First-principles data

PbSe (lead(II) selenide) (space group I4/mmm, tetragonal); rev-vdW-DF2; atomic volume: 29.4 A^3/atom [lab value: PbSe (Fm-3m): volume 28.71 Å³/atom (diffraction)]
SnGeBi4Te8 (space group Cm, monoclinic), [010] axis strained uniaxially by +3%; rev-vdW-DF2; atomic volume: 33.8 A^3/atom
TaAg8 (space group I4/mmm), -1.6% biaxial strain in the (001) plane; PET-OMat-S (machine-learned potential); atomic volume: 17.7 A^3/atom
CoNiZnO4 (space group Imma, orthorhombic), at 10 GPa; DFT (r2SCAN); atomic volume: 9.2 A^3/atom
Ti5In2N3 (space group R-3m, rhombohedral); PET-OMat-S (machine-learned potential); atomic volume: 13.5 A^3/atom
nickel(II) orthosilicate spinel, at 10 GPa; rigid-ion Morse (force field); atomic volume: 9.1 A^3/atom [lab value: Ni2SiO4 (Fd-3m) at ambient pressure: volume 9.30 Å³/atom (293 K, diffraction)]
HfZrSi4C6 (space group Cm, monoclinic); DFT (r2SCAN); atomic volume: 12.1 A^3/atom
Hg2Zn2S3Te (space group R3m, rhombohedral), (11-20) biaxial strain, ε = -0.5%; Stillinger-Weber (force field); atomic volume: 23.9 A^3/atom